Computed values

- tungsten molybdenum oxide W2MoO9 (Cmmm, #65), +3.38% shear, axes [010] and [100]: PBEsol (remark: doubtful: the gap is so narrow that the bands may be inverted) hole effective mass (harmonic mean over directions) 1.870 m_e
- Zn2SiO4 (I4/mmm, #139): PBE min. optical phonon freq. at Γ (imag. as negative) -177.1 1/cm, average ε∞ 4.651
- BaHfSi3O9 (P-6c2): MACE-MPA-0 (machine-learned potential) atomic volume 14.7 A^3/atom; vs measured: volume = 14.20 Å³/atom (diffraction)
- iron cobalt zinc carbide Fe3Co3Zn2C2 (P4mm, #99): SevenNet-l3i5 (machine-learned potential) atomic volume 10.6 A^3/atom